Q: What does PBEsol give for NbTiMn4 in F-43m?
A: The formation enthalpy is -0.3 eV per atom.

Task: estimate the HSE06 result for Li3 Te2 in P$\bar{3}$m1, No. 164.
Answer: formation enthalpy -0.8 eV per atom

Task: estimate the HSE06 result for Ta2 W7 in P$\bar{3}$m1, No. 164 (remark: doubtful: it includes the strain energy of another functional's geometry).
Answer: formation enthalpy -0.1 eV per atom

Q: What does r2SCAN give for Al2 P1 Sb1 in Pmc2$_{1}$, No. 26?
A: The formation enthalpy is -0.5 eV per atom.

Task: estimate the r2SCAN result for V4CN3 in P2/m (remark: doubtful: two programs disagree under PBEsol).
Answer: formation enthalpy -1.0 eV per atom

Task: estimate the PBEsol result for C1 Nb1 W1 in P3m1, No. 156.
Answer: formation enthalpy -0.4 eV per atom

Task: estimate the LDA result for Al1 Ga1 In2 N3 Sb1 in Cm, No. 8 (remark: doubtful: it includes the strain energy of another functional's geometry).
Answer: formation enthalpy -0.2 eV per atom

Q: What does HSE06 give for MoRu in Pm-3m (remark: doubtful: it includes the strain energy of another functional's geometry)?
A: The formation enthalpy is 0.3 eV per atom.

Q: What does PBEsol give for Mg2PbS3 in P-3m1?
A: The formation enthalpy is -1.1 eV per atom.

Task: estimate the r2SCAN+SOC result for Al1 Ru3 Sc2 in Cmmm, No. 65.
Answer: formation enthalpy -0.6 eV per atom

Q: What does r2SCAN give for Sc2CoPt3Ag2 in Fmmm?
A: The formation enthalpy is -0.6 eV per atom.

Q: What does HSE06 give for In4 Lu1 Sc3 in I4/mmm, No. 139?
A: The formation enthalpy is -0.5 eV per atom.

Task: estimate the r2SCAN result for Al1 Zr3 in P6$_{3}$/mmc, No. 194.
Answer: formation enthalpy -0.3 eV per atom

Q: What does r2SCAN+D4 give for Ag2 Cs1 Rb1 S2 in P4mm, No. 99?
A: The formation enthalpy is -0.7 eV per atom.

Q: What does PBEsol give for Ga1 In1 Li2 S4 in I$\bar{4}$, No. 82?
A: The formation enthalpy is -1.0 eV per atom.

Task: estimate the RPA@r2SCAN result for AlB2N2P in I-4m2.
Answer: formation enthalpy -0.7 eV per atom

Q: What does LDA give for In4 P3 Sb1 in P$\bar{4}$3m, No. 215 (remark: doubtful: it includes the strain energy of another functional's geometry)?
A: The formation enthalpy is -0.1 eV per atom.

Q: What does LDA give for Ba4 S7 Se1 Sn2 in P1, No. 1 (remark: doubtful: it includes the strain energy of another functional's geometry)?
A: The formation enthalpy is -1.5 eV per atom.

Q: What does r2SCAN give for Al1 Ga2 Ir3 in P4/mmm, No. 123?
A: The formation enthalpy is -0.6 eV per atom.

Q: What does HSE06 give for KCuS in Cmcm?
A: The formation enthalpy is -0.8 eV per atom.

Experimentally, CoPt (P4/mmm) has a formation enthalpy of -25 kJ/mol, or -0.13 eV/atom (thermochemical compilation).
Task: estimate the SevenNet-0 (machine-learned potential) result for CoPt in P4/nmm.
Answer: formation enthalpy 0.0 eV per atom

Task: estimate the r2SCAN result for Ag2 Al1 Ga1 O4 in P$\bar{6}$m2, No. 187.
Answer: formation enthalpy -1.8 eV per atom

Q: What does r2SCAN give for C1 N3 Ru2 Ta2 in Pmm2, No. 25?
A: The formation enthalpy is -0.3 eV per atom.

Q: What does r2SCAN+SOC give for Mg3NP in Pm-3m?
A: The formation enthalpy is -0.9 eV per atom.